r2SCAN gives Hg4SO4 (C2/c, no. 15) a magnetic moment per atom of 0.00 μB/atom. r2SCAN gives FeSc2O5H (P3m1, no. 156) a calculated band gap of 1.46 eV. the learned potential PET-MAD, at its own relaxed structure and not DFT's gives thorium hafnium phosphide (ThHfP2) (R-3m, no. 166) an equilibrium volume predicted by a machine-learned interatomic potential of 21.27 Å3/atom, a ML-potential energy of formation for structures optimised with the same potential of -1.502 eV per atom and a MLIP energy above competing phases (MLIP-relaxed structures) of 72 meV atom⁻¹. r2SCAN predicts that manganese nickel hydride (MnNi4H4) (I4/m, no. 87) has a formation enthalpy of -0.08 eV per atom. r2SCANh gives LiCuSe (P4/nmm) a calculated band gap of 1.82 eV. r2SCAN predicts that the Zr-Al-Sn compound Zr5AlSn2 (I4/mcm, no. 140) has a formation enthalpy of -0.59 eV per atom. r2SCAN+rVV10 predicts that CaThB2N4 (R32) has a ρ of 6.15 g/cc, an energy relative to competing phases of -7 meV atom⁻¹ and an E_coh of 6.60 eV per atom. PBE predicts that the Zr-Mo-Re compound Zr2MoRe3 (P63/mmc, no. 194) has a magnetic moment per atom of 0.00 μB/atom. PBE predicts that Zr5Pb3 (P63/mcm) has a ρ of 9.39 g/cc, an energy relative to competing phases of -9 meV atom⁻¹, an E_coh of 5.23 eV per atom and an electronic density of states at the Fermi level N(E_F) of 0.64 per eV per atom. r2SCAN+rVV10 predicts that ReClF3 (P4/nmm) has a formation enthalpy of -1.80 eV per atom. r2SCAN gives HgP2N4 (I-4, no. 82) a magnetic moment per atom of 0.00 μB/atom. r2SCAN gives zinc palladium oxide (Zn2PdO3) (P2/m, no. 10) a cell volume per atom of 12.0 Å3/atom. r2SCAN gives Cu2ZnGeTe4 (I-42m) a magnetic moment per atom of 0.00 μB/atom. HSE06 predicts that silver strontium iodide (AgSrI) (Pnma, no. 62) has a calculated band gap of 0.21 eV. r2SCAN gives LuFe2Ge2 (Pbcm) a ρ of 9.40 g/cc, an energy relative to competing phases of 75 meV atom⁻¹, an E_coh of 4.63 eV per atom and an electronic density of states at the Fermi level N(E_F) of 0.04 per eV per atom. vdW-DF3-opt2 predicts that La3Te2I2 (R-3m, no. 166) has a formation enthalpy of -1.53 eV per atom. r2SCAN predicts that AlSbO4 (P-421m, no. 113) has a rigidity modulus of 132 GPa and a Young's modulus E of 329 GPa. HSE06 predicts that silver tantalum sulfide (AgTaS3) (Cmcm, no. 63) has a calculated minimum direct energy gap of 0.72 eV. PBE predicts that ilmenite-type MgNaCl3 has a ρ of 2.15 g/cc, an energy relative to competing phases of 10 meV atom⁻¹ and an E_coh of 3.25 eV per atom. a fit to the RPA's screening (on r2SCAN's bands) predicts that cadmium zinc sulfide (Cd3ZnS4) (P-43m, no. 215) has a range-separation parameter of 1.24 Å⁻¹. r2SCAN gives Lu2ScAu2 (P-3m1) a cell volume per atom of 23.8 Å3/atom. r2SCAN gives Hf2Re2SiH5 (P4/nmm) a formation enthalpy of -0.29 eV per atom. DD-r2SCANH with spin-orbit coupling gives K3SbS4 (I-43m, no. 217) a smallest vertical gap relative to the band gap E_g, both from DD-r2SCANH of 0.14 eV. r2SCAN+rVV10 predicts that lithium manganese sulfide (LiMnS2) (Pnnm, no. 58) has a maximum spin polarization of the current over all directions of 0.0 %, a max. AM spin splitting of 0.00 eV, an avg. altermagnetic splitting ΔE_avg of 0.000 eV and a stabilization energy of the best altermagnetic state over the best non-altermagnetic state of -85.1 meV per magnetic atom. r2SCAN+rVV10 predicts that Ag3CuF6 (P-31c) (remark: the magnetic order is undecided) has a largest local moment of 1.10 μ_B, a μ_0M_s of 0.17 T and a FM stabilisation energy against the most favourable competing order of 0.0 meV per magnetic atom. r2SCAN with independent particles and HSE06's gap, where absorption reaches 1 per μm predicts that rubidium indium gallium hydride (Rb2InGaH4) (Pmma, no. 51) (gap: HSE06, wavelength: 589, thickness: 500) (remark: 0.48 eV above the gap) has an absorption onset (α = 1 μm⁻¹) of 1.50 eV. r2SCAN+rVV10 predicts that rubidium cobalt manganese oxide (RbCoMn3O8) (R3m, no. 160) has a rigidity modulus of 33 GPa and a Young's modulus E of 84 GPa. a Pourbaix diagram (r2SCAN+rVV10, with tabulated energies of ions and oxides) predicts that copper molybdenum selenide (Cu2MoSe4) (P-42m, no. 111) has a maximum percentage of non-O, non-H atoms lost to dissolution or gas evolution at pH 1 from −0.7 to 0.7 V of 100 %, a V(O-containing solid products)/V(parent) at maximum ΔG_pbx over −0.7 to 0.7 V, pH 1 of 0.0 and a maximum aqueous decomposition free energy ΔG_pbx between −0.7 and 0.7 V at pH 1 of 0.54 eV per atom. r2SCAN gives the Nb-Fe-Al compound NbFe4Al5 (Cmmm, no. 65) a formation enthalpy of -0.25 eV per atom. r2SCAN+rVV10 gives magnesium manganese phosphide (MgMn2P2) (P-4m2, no. 115) a ρ of 3.37 g/cc, an energy relative to competing phases of 42 meV atom⁻¹ and an E_coh of 3.79 eV per atom. Experiment gives MnO (Fm-3m) a band gap of 3.7 eV. r2SCAN predicts that manganese oxide (MnO) (Pbca, no. 61) has a calculated band gap of 0.58 eV. r2SCAN gives CsNaCuS3 (C2) a formation enthalpy of -0.76 eV per atom.